Computed values

Formula; Symmetry; System; Functional; Result; lab value
monoclinic Cs4AuCuAs2; C2/m; -; DFT-r2SCAN; "a-axis length 7.794 Å; lattice parameter b 11.20 Å; lattice parameter c 6.572 Å; density ρ 5.454 g/cc; nearest-neighbor distance averaged over all atoms 3.008 Å; lattice parameter β (conventional cell) 90.85 deg"; -
monoclinic CdBr3; C2; -; DFT-PBEsol; "a-axis length 12.23 Å; lattice parameter b 6.219 Å; lattice parameter c 9.140 Å; density ρ 4.053 g/cc; nearest-neighbor distance averaged over all atoms 2.577 Å; lattice parameter β (conventional cell) 123.9 deg"; -
La2NiN2; I4/mmm; -; DFT-r2SCAN; "a-axis length 3.760 Å; lattice parameter c 12.04 Å; density ρ 7.108 g/cc; nearest-neighbor distance averaged over all atoms 2.078 Å"; -
monoclinic Li2HgSnSeTe3; Cm; +2.4% uniaxial strain along [010]; DFT-HSE06; "a-axis length 8.793 Å; lattice parameter b 9.171 Å; lattice parameter c 7.576 Å; density ρ 5.274 g/cc; nearest-neighbor distance averaged over all atoms 2.648 Å; minimum first-shell distance around Se 2.537 Å"; -
tetragonal Ba5Bi2O2; P4/mmm; -; DFT-HSE06; "a-axis length 5.386 Å; lattice parameter c 10.64 Å; density ρ 6.113 g/cc; nearest-neighbor distance averaged over all atoms 2.883 Å; average distance between Ba and its 2 nearest neighbours 2.692 Å"; -
trigonal ZrSn2S2Se4; P3m1; -; r2SCAN+D3(BJ); "a-axis length 3.765 Å; lattice parameter c 18.33 Å; density ρ 5.230 g/cc; nearest-neighbor distance averaged over all atoms 2.647 Å; minimum first-shell distance around S 2.570 Å; first-shell S bond distance (max.) 2.605 Å"; -
rhombohedral BaPdCuGa; R3m; -1.5% biaxial strain in the (0001) plane; DFT-r2SCAN; "a-axis length 4.323 Å; lattice parameter c 16.95 Å; density ρ 6.843 g/cc; nearest-neighbor distance averaged over all atoms 2.694 Å; minimum first-shell distance around Pd 2.527 Å; first-shell Pd bond distance (max.) 2.623 Å"; -
tetragonal Hf2MnRh; P4/mmm; -0.8% uniaxial strain along [110]; DFT-r2SCAN; "a-axis length 3.184 Å; lattice parameter c 6.400 Å; density ρ 13.17 g/cc; nearest-neighbor distance averaged over all atoms 2.730 Å; minimum first-shell distance around Mn 2.707 Å; first-shell Mn bond distance (max.) 2.729 Å"; -
tetragonal Mg2Sc2Ni; I4/mmm; +2% biaxial strain in the (001) plane; DFT-r2SCAN; "a-axis length 3.270 Å; lattice parameter c 19.13 Å; density ρ 3.202 g/cc; nearest-neighbor distance averaged over all atoms 2.886 Å; minimum first-shell distance around Ni 2.746 Å; first-shell Ni bond distance (max.) 2.746 Å"; -
rhombohedral Ca2MgN6C6O6; R-3; -; DFT-r2SCAN; "a-axis length 6.663 Å; lattice parameter c 16.45 Å; density ρ 2.810 g/cc; nearest-neighbor distance averaged over all atoms 1.463 Å; average distance between Ca and its 9 nearest neighbours 2.639 Å"; -
InAl5As3Sb3; P3m1; -0.5% biaxial strain in the (11-20) plane; DFT-HSE06; "a-axis length 4.228 Å; lattice parameter c 20.70 Å; density ρ 4.334 g/cc; nearest-neighbor distance averaged over all atoms 2.544 Å; minimum first-shell distance around Sb 2.618 Å; first-shell Sb bond distance (max.) 2.656 Å"; -
LT-TiPtGe; -; -; DFT-r2SCAN; "a-axis length 5.950 Å; density ρ 9.953 g/cc; nearest-neighbor distance averaged over all atoms 2.576 Å"; a = 5.935 Å (powder, diffraction)
rhombohedral Pb5Se4Te; R-3m; -2% biaxial strain in the (0001) plane; DFT-HSE06; "a-axis length 4.323 Å; lattice parameter c 55.13 Å; density ρ 8.260 g/cc; nearest-neighbor distance averaged over all atoms 3.085 Å; minimum first-shell distance around Pb 3.067 Å; first-shell Pb bond distance (max.) 3.208 Å"; -
trigonal NaHf2N3; P-3m1; -; DFT-r2SCAN; "a-axis length 3.238 Å; lattice parameter c 8.315 Å; density ρ 9.280 g/cc; nearest-neighbor distance averaged over all atoms 2.224 Å; average distance between Hf and its 6 nearest neighbours 2.228 Å"; -
orthorhombic La3Tl2; Immm; -; DFT-r2SCAN; "a-axis length 5.169 Å; lattice parameter b 7.411 Å; lattice parameter c 8.664 Å; density ρ 8.260 g/cc; nearest-neighbor distance averaged over all atoms 3.218 Å; average distance between Tl and its 9 nearest neighbours 3.386 Å"; -
rhombohedral Er2BiTe; R-3m; at 1.5 GPa; DFT-PBEsol; "a-axis length 4.367 Å; lattice parameter c 21.44 Å; density ρ 9.442 g/cc; nearest-neighbor distance averaged over all atoms 3.084 Å; minimum first-shell distance around Er 3.078 Å; first-shell Er bond distance (max.) 3.103 Å"; -
triclinic SnGe7Si4; P1; -; DFT-r2SCAN; "a-axis length 6.937 Å; lattice parameter b 6.937 Å; lattice parameter c 6.937 Å; density ρ 4.505 g/cc; nearest-neighbor distance averaged over all atoms 2.413 Å"; -
CdI2-type hafnium(IV) selenide; -; +1.5% biaxial strain in the (0001) plane; r2SCAN+D3(BJ); "a-axis length 3.800 Å; lattice parameter c 6.157 Å; density ρ 7.256 g/cc; nearest-neighbor distance averaged over all atoms 2.674 Å; minimum first-shell distance around Hf 2.674 Å; first-shell Hf bond distance (max.) 2.674 Å"; "unstrained HfSe2 (P-3m1): density = 7.46 g/cm³; unstrained HfSe2 (octahedral coordination, P-3m1): a = 3.748, c = 6.159 Å"
trigonal In4P2AsSb; P3m1; -2% biaxial strain in the (0001) plane; DFT-r2SCAN; "a-axis length 4.228 Å; lattice parameter c 14.39 Å; density ρ 5.350 g/cc; nearest-neighbor distance averaged over all atoms 2.602 Å; minimum first-shell distance around Sb 2.724 Å; first-shell Sb bond distance (max.) 2.824 Å"; -
orthorhombic yttrium monoaluminate; Imma; -; DFT-r2SCAN; "a-axis length 5.203 Å; lattice parameter b 7.417 Å; lattice parameter c 5.243 Å; density ρ 5.380 g/cc; nearest-neighbor distance averaged over all atoms 1.956 Å; minimum first-shell distance around Y 2.228 Å"; YAlO3 (orthorhombic perovskite, Pnma): density = 5.35 g/cm³
CsRbLi4Sb2; Pmm2; -; DFT-HSE06; "a-axis length 4.787 Å; lattice parameter b 7.459 Å; lattice parameter c 6.895 Å; density ρ 3.303 g/cc; nearest-neighbor distance averaged over all atoms 2.990 Å; average distance between Sb and its 6 nearest neighbours 2.800 Å"; -
monoclinic SnGeSe4; C2/m; -; r2SCAN+D3(BJ); "a-axis length 13.89 Å; lattice parameter b 3.715 Å; lattice parameter c 6.442 Å; density ρ 5.703 g/cc; nearest-neighbor distance averaged over all atoms 2.595 Å; average distance between Ge and its 6 nearest neighbours 2.587 Å"; -
tetragonal Pb3SSeTe; I4mm; -; DFT-HSE06; "a-axis length 4.406 Å; lattice parameter c 19.07 Å; density ρ 7.717 g/cc; nearest-neighbor distance averaged over all atoms 2.923 Å; average distance between Pb and its 6 nearest neighbours 3.147 Å"; -
orthorhombic Cd2HgSTe2; Imm2; -; DFT-r2SCAN; "a-axis length 4.506 Å; lattice parameter b 4.508 Å; lattice parameter c 18.82 Å; density ρ 6.190 g/cc; nearest-neighbor distance averaged over all atoms 2.711 Å"; -
tetragonal Mg3Sc2Os; P4/mmm; -; DFT-r2SCAN; "a-axis length 3.238 Å; lattice parameter c 12.03 Å; density ρ 4.647 g/cc; nearest-neighbor distance averaged over all atoms 2.931 Å"; -
Mo2STe3; P-3m1; -2% biaxial strain in the (0001) plane; r2SCAN+rVV10; "a-axis length 3.375 Å; lattice parameter c 27.86 Å; density ρ 7.330 g/cc; nearest-neighbor distance averaged over all atoms 2.610 Å; minimum first-shell distance around S 2.436 Å; first-shell S bond distance (max.) 2.436 Å"; -
tetragonal Hf2RhCu3; P4mm; -; DFT-r2SCAN; "a-axis length 3.322 Å; lattice parameter c 8.265 Å; density ρ 11.84 g/cc; nearest-neighbor distance averaged over all atoms 2.683 Å; minimum first-shell distance around Cu 2.653 Å; first-shell Cu bond distance (max.) 2.858 Å"; -
SrMo2Ge2C; P4/mmm; -; DFT-r2SCAN; "a-axis length 4.220 Å; lattice parameter c 5.806 Å; density ρ 7.015 g/cc; nearest-neighbor distance averaged over all atoms 2.399 Å; average distance between Ge and its 5 nearest neighbours 2.641 Å"; -
rhombohedral Pd3S2; R32; -; DFT-r2SCAN; "a-axis length 6.170 Å; lattice parameter c 7.814 Å; density ρ 7.413 g/cc; nearest-neighbor distance averaged over all atoms 2.435 Å"; -
trigonal NaSnAs; P3m1; -; DFT-r2SCAN; "a-axis length 4.015 Å; lattice parameter c 5.916 Å; density ρ 4.356 g/cc; nearest-neighbor distance averaged over all atoms 2.804 Å"; -
orthorhombic Ba4AsCl5; Immm; -; DFT-r2SCAN; "a-axis length 4.816 Å; lattice parameter b 8.627 Å; lattice parameter c 17.64 Å; density ρ 3.633 g/cc; nearest-neighbor distance averaged over all atoms 3.139 Å"; -
tetragonal HfTiGe2O8; I-4; at 2 GPa; DFT-r2SCAN; "a-axis length 4.766 Å; lattice parameter c 10.36 Å; density ρ 7.049 g/cc; nearest-neighbor distance averaged over all atoms 1.817 Å; minimum first-shell distance around Hf 2.089 Å; first-shell Hf bond distance (max.) 2.257 Å"; -